CdAu2 in Immm, orthorhombic by PET-OMAD-S (machine-learned potential) => average volume per atom 17.7 Å³ per atom
B19 TiPt in Pmma, +2% biaxial strain in the (001) plane by SCAN+rVV10 => average volume per atom 15.3 Å³ per atom; vs measured: unstrained TiPt (Pm-3m): volume 16.26 Å³/atom (diffraction)
Ta2TiC2 in Immm, orthorhombic by PET-OMat-S (machine-learned potential) => average volume per atom 12.8 Å³ per atom
Ga3CuAs2Te2 in P-4m2, tetragonal, biaxial ε∥ = +0.5%, (110) plane by PET-OMat-S+D3(BJ) (machine-learned potential) => average volume per atom 25.0 Å³ per atom